Simulation summary

ordered W₀.₅Mo₀.₅SSe [P6̄m2, hexagonal] / rev-vdW-DF2 / theoretical bandgap 0.6 eV; vs measured: W0.5Mo0.5SSe (alloy, P63/mmc): optical gap 1.74 eV (nanostructure, UV-Vis absorbance)
silver(I) iodide (AgI) [F4̄3m, cubic] / DFT (LDA) / atomic volume 32 Å3/atom; vs measured: volume 34.31 Å³/atom (diffraction)
MnZnSb₂O₇ [C2, monoclinic] / DFT-PBE / atomic volume 15 Å3/atom
ordered YTa₀.₅Nb₀.₅O₄ [Immm, orthorhombic] / DFT-r2SCAN / formation energy -3.4 eV/atom
V₂TaMoS₈ [P6̄m2, hexagonal], (0001) in-plane biaxial strain of +2.25% / PBE+D3(BJ) / atomic volume 18 Å3/atom
ScGaGe [P6₃/mmc, hexagonal] / DFT-r2SCAN / density of electronic states g(E) within roughly 0.2 eV on either side of the Fermi level 0.489 states/eV per atom
VCoSi [F-43m], -3% biaxial strain in the (001) plane, other dimensions held / DFT-PBE / conduction-band effective mass 0.27 mₑ
ordered Sn₀.₅Ge₀.₅O [P4/nmm, tetragonal], (001) in-plane biaxial strain of -0.8% / LDA (VWN) / conduction-band effective mass 0.28 mₑ
FeNiGe₂ [Pmc2₁, orthorhombic], (001) in-plane biaxial strain of -1.5% / DFT-PBE / density of electronic states g(E) within roughly 0.2 eV on either side of the Fermi level 0.742 states/eV per atom / spin polarization near E_F -52.14 % / largest atomic spin magnetic moment 1.205 μB / E_strain 3.049 meV per atom / mean in-plane stress σ_∥ (positive = tensile) -2.348 GPa
PrMn₂CoAl₂ [Pmma, orthorhombic] / DFT-PBE / a-axis length 7.630 Å / lattice constant b 3.991 Å / cell length c 7.035 Å
ZnAl₂P₂I₂ [R3m, rhombohedral] / rVV10 / ρ 3.752 g/cm³ / average nearest-neighbor distance 2.569 Å / a-axis length 3.970 Å / cell length c 84.67 Å / mean distance between the aluminum site and the 3 closest atoms 2.553 Å
BaSnHfTiO6 [F-43m] / DFT-PBE / formation energy -2.8 eV/atom
tantalum arsenide (TaAs) [I4₁md, tetragonal], (001) in-plane biaxial strain of -0.8% / DFT-PBEsol / atomic volume 17 Å3/atom
TlAlH₄ [I4/mcm, tetragonal], (001) in-plane biaxial strain of +4.5%, no out-of-plane cell relaxation / DFT-PBE / average nearest-neighbor distance 1.947 Å / shortest center-to-vertex distance in the Al coordination polyhedron 1.723 Å / d_max from Al to its first coordination shell 1.813 Å
titanium aluminum carbide 312 MAX phase, +1.5% strain applied along the [0001] axis / PET-MAD-S 1.6 (machine-learned potential) / E_strain 2.420 meV per atom / applied uniaxial stress (σ > 0 for tension) 4.047 GPa
Pt₃S₂Se₄ [C2/m, monoclinic], -1.6% strain applied along the [010] axis / rev-vdW-DF2 / density of electronic states g(E) within roughly 0.2 eV on either side of the Fermi level 0.154 states/eV per atom / E_strain 2.017 meV per atom / applied uniaxial stress (σ > 0 for tension) -1.979 GPa
PtAgAu2 [P2/m] / DFT-PBE (remark: doubtful: it includes the strain energy of another functional's geometry) / formation energy 0.0 eV/atom
TiRu₂IrO₈ [P2/m, monoclinic], +1.6% strain along [100], no Poisson relaxation / vdW-DF2 / density of electronic states g(E) within roughly 0.4 eV on either side of the Fermi level 0.643 states/eV per atom / E_strain 2.312 meV per atom / applied uniaxial stress (σ > 0 for tension) 3.911 GPa
Y₃Ge₆N₁₁ [P4bm, tetragonal], (001) in-plane biaxial strain of +1% / DFT-PBEsol / atomic volume 14 Å3/atom
Pt3HgO6 [Cmmm] / DFT-PBEsol / Debye temperature Θ_D from the average sound velocity 349.4 K
BaPbZr2O6 [Pmm2], +3% biaxial strain in the (100) plane / DFT-PBE (remark: doubtful) / conduction-band effective mass 0.74 mₑ
NbTi3O8 [P2/m], +2% biaxial strain in the (010) plane, other dimensions held / GFN1-xTB (tight binding) / density of electronic states g(E) within roughly 0.4 eV on either side of the Fermi level 0.280 states/eV per atom / E_strain 5.192 meV per atom / mean in-plane stress σ_∥ (positive = tensile) 4.541 GPa
ordered Sb₂Se₁.₅Te₁.₅, nanosheet, uniaxial strain of +2.25% parallel to the shortest primitive vector / DFT-PBE / in-plane strain perpendicular to the loading direction -0.569 %
Hf₅CuSn₃ [P6₃/mcm, hexagonal], 4 GPa / DFT-r2SCAN / density of electronic states g(E) within roughly 0.4 eV on either side of the Fermi level 0.653 states/eV per atom
RuCoPtSi₆ [Cmcm, orthorhombic] / DFT-PBE / formation energy -0.4 eV/atom
ordered NiGe₀.₂₅Si₀.₇₅ [Pm, monoclinic] / SCAN / density of electronic states g(E) within roughly 0.2 eV on either side of the Fermi level 0.255 states/eV per atom
Ru₄Ge₃C [R3, rhombohedral] / DFT-PBEsol (remark: doubtful: the gap is so narrow that the bands may be crossed or inverted) / theoretical bandgap 0.0 eV
ilmenite-type ZnTiO3 [R-3] / MACE-MPA-0 (machine-learned potential) / formation energy -2.5 eV/atom; vs measured: formation enthalpy -309.1 kcal/mol (298 K)
ordered Sc₀.₆In₀.₄N [I4/mmm, tetragonal], (001) in-plane biaxial strain of -1% / DFT-PBEsol / a-axis length 3.181 Å / cell length c 22.97 Å / ρ 6.209 g/cm³ / average nearest-neighbor distance 2.230 Å / shortest center-to-vertex distance in the Sc coordination polyhedron 2.197 Å / d_max from Sc to its first coordination shell 2.313 Å
LiCuCl₂ [P4/mmm, tetragonal] / optB88-vdW (remark: without LO-TO splitting) / maximum zone-center phonon frequency (no LO-TO splitting) 222 cm^-1
Co7PtPd6 [P4/mmm], at 4 GPa / DFT-PBEsol / atomic volume 12 Å3/atom
Mg₃CTe [Pm3̄m, cubic], (001) in-plane biaxial strain of +1.6% / DFT-PBE / atomic volume 19 Å3/atom